{"compound": "In₂PAs", "space_group": "P3m1, No. 156", "method": "r²SCAN", "single-crystal elastic constant C33 [GPa]": 119.6, "single-crystal elastic constant C44 [GPa]": 27.52, "ν_VRH": 0.285, "empirically estimated Vickers hardness [GPa]": 4.757, "longitudinal wave velocity of the polycrystalline aggregate [km s⁻¹]": 4.517, "isotropic aggregate V_S [km s⁻¹]": 2.475}
{"compound": "In₃AlB₂N₆", "space_group": "Cm, No. 8", "method": "r²SCAN", "shortest N–neighbor distance in the first coordination shell [Å]": 1.489, "maximum first-shell bond length around nitrogen [Å]": 1.889}
{"compound": "Cu₂CdO₄", "space_group": "R3m, No. 160", "method": "LDA", "remark": "doubtful", "formation enthalpy [eV atom⁻¹]": -0.79}
{"compound": "BiAs", "space_group": "F-43m", "method": "r2SCAN+D3(BJ)", "remark": "doubtful: it includes the strain energy of another functional's geometry", "total energy with respect to the R3m structure [meV atom⁻¹]": 345.3}
{"compound": "Na₂TaNbO₆", "space_group": "R-3, No. 148", "method": "PBE", "remark": "doubtful: it includes the strain energy of another functional's geometry", "formation enthalpy [eV atom⁻¹]": -2.60}
{"compound": "β-Mg₃As₂", "method": "PBE+D3(BJ)", "average volume per atom [Å3/atom]": 20.6, "measured": "Mg3As2 (Pn-3m): volume = 22.70 Å³/atom (diffraction)"}
{"compound": "LiBeP", "space_group": "P4/nmm, No. 129", "system": "in the unit cell of LiBeAs", "method": "PBE+D3(BJ)", "single-crystal elastic constant C33 [GPa]": 92.53, "single-crystal elastic constant C44 [GPa]": 37.15, "ν_VRH": 0.189, "longitudinal wave velocity of the polycrystalline aggregate [km s⁻¹]": 7.079, "isotropic aggregate V_S [km s⁻¹]": 4.386, "θ_D from elastic constants [K]": 602.1}
{"compound": "GeSi₅C₅Sn", "space_group": "P3m1, No. 156", "system": "(0001) in-plane biaxial strain of +0.5%", "method": "PET-OMat-S (machine-learned potential)", "total energy per atom referenced to zero strain [meV atom⁻¹]": 0.514, "average of the two in-plane principal stresses (tension taken as positive) [GPa]": 1.336}
{"compound": "Mg₂C₂O₃Se₃", "space_group": "C2, No. 5", "method": "PBE", "remark": "doubtful", "direction-averaged hole mass m_h (harmonic mean) [m_e]": 1.121}
{"compound": "CdZn₅O₆", "space_group": "Cm, No. 8", "system": "(010) in-plane biaxial strain of -1.5%", "method": "PBE", "lattice parameter a [Å]": 12.07, "lattice constant b [Å]": 3.382, "unit cell dimension c [Å]": 7.803, "mass density [g/cc]": 5.770, "⟨d_NN⟩ [Å]": 2.002, "shortest O–neighbor distance in the first coordination shell [Å]": 1.963}
{"compound": "Ge3TiO8", "space_group": "C2/m", "method": "CHGNet 0.3.0 (machine-learned potential)", "average volume per atom [Å3/atom]": 10.0}
{"compound": "Ta₃Ga₂", "space_group": "P4/mbm, No. 127", "method": "rSCAN", "remark": "doubtful: it includes the strain energy of another functional's geometry", "formation enthalpy [eV atom⁻¹]": -0.35}
{"compound": "NbV2Si6", "space_group": "C222", "method": "RPBE", "average DOS within approximately ±0.2 eV of the Fermi level [states/eV per atom]": 0.510}
{"compound": "GeSi₃O₈", "space_group": "Fmm2, No. 42", "method": "vdW-DF-cx", "CBM effective mass [m_e]": 1.14}
{"compound": "Si₇C₆Ge", "space_group": "R3m, No. 160", "method": "rev-vdW-DF2", "average DOS within approximately ±0.4 eV of the Fermi level [states/eV per atom]": 0.133}
{"compound": "InGaAlP₃", "space_group": "P3m1, No. 156", "system": "in the unit cell of InGaAlAs₃", "method": "PBEsol", "calculated smallest valence-to-conduction band gap at the same k-point [eV]": 0.586}
{"compound": "CrMnO₄", "space_group": "Cmmm, No. 65", "system": "at 5 GPa", "method": "LDA", "average DOS within approximately ±0.2 eV of the Fermi level [states/eV per atom]": 0.456, "spin polarization near the Fermi level [%]": -52.59, "largest atomic spin magnetic moment [μ_B]": 2.177}
{"compound": "InGaAl₃Sb₅", "space_group": "Imm2, No. 44", "method": "PET-MAD-S 1.6 (machine-learned potential)", "remark": "without LO-TO splitting", "ω_max(Γ) [cm⁻¹]": 327}
{"compound": "α-SnS", "space_group": "Pnma, No. 62", "method": "rVV10", "CBM effective mass [m_e]": 0.22, "measured": "electron mass = 0.45 m_e (orthorhombic, density-of-states)"}
{"compound": "Mn2ZnTe3", "space_group": "P-3m1", "method": "LDA", "average volume per atom [Å3/atom]": 20.9}
{"compound": "Fe₂CoPd₂Ni", "space_group": "Amm2, No. 38", "system": "+1.5% [010] uniaxial strain", "method": "PBE", "average volume per atom [Å3/atom]": 12.9}
{"compound": "B₄N₃P", "space_group": "P-6m2, No. 187", "method": "rev-vdW-DF2", "calculated smallest valence-to-conduction band gap at the same k-point [eV]": 0.220}
{"compound": "YAlN2", "space_group": "P-4m2", "method": "MS2", "direction-averaged hole mass m_h (harmonic mean) [m_e]": 1.221}
{"compound": "trigonal BaSi₂", "method": "PBE", "average volume per atom [Å3/atom]": 25.6, "measured": "volume = 25.20 Å³/atom (diffraction)"}
{"compound": "Hf₂S₃Se", "space_group": "P-3m1, No. 164", "method": "MACE-MPA-0+D3(BJ) (machine-learned potential)", "average volume per atom [Å3/atom]": 22.2}
{"compound": "MoReS₄", "system": "ultrathin sheet, uniaxial strain of -0.5% parallel to the shortest primitive vector", "method": "LDA", "E_vac − E_F [eV]": 4.75}
{"compound": "Hf₂GeSiTe₂", "space_group": "P-4m2, No. 115", "system": "(001) in-plane biaxial strain of +1%", "method": "PBEsol", "remark": "doubtful", "average volume per atom [Å3/atom]": 20.8}
{"compound": "alpha-quartz SiO2", "space_group": "P3221", "method": "rigid-ion Morse (force field)", "total energy with respect to the P6222 structure [meV atom⁻¹]": -11.91}
{"compound": "Mg₅ZnO₆", "space_group": "C2/m, No. 12", "system": "(010) in-plane biaxial strain of -1.5%", "method": "PBE", "lattice parameter a [Å]": 15.42, "lattice constant b [Å]": 3.039, "unit cell dimension c [Å]": 5.141, "mass density [g/cc]": 4.136, "⟨d_NN⟩ [Å]": 2.092, "shortest O–neighbor distance in the first coordination shell [Å]": 2.082}
{"compound": "W₂SSeTe₂", "space_group": "P3m1, No. 156", "system": "(0001) in-plane biaxial strain of -3%", "method": "LDA", "direction-averaged hole mass m_h (harmonic mean) [m_e]": 1.433, "total energy per atom referenced to zero strain [meV atom⁻¹]": 28.13, "average of the two in-plane principal stresses (tension taken as positive) [GPa]": -7.492}
{"compound": "SrZrPd2As2", "space_group": "R3m", "method": "PBEsol", "average DOS within approximately ±0.2 eV of the Fermi level [states/eV per atom]": 0.119}
{"compound": "Ni3Cu3Al2", "space_group": "Pmm2", "method": "PET-OMat-S (machine-learned potential)", "remark": "without LO-TO splitting", "ω_max(Γ) [cm⁻¹]": 334}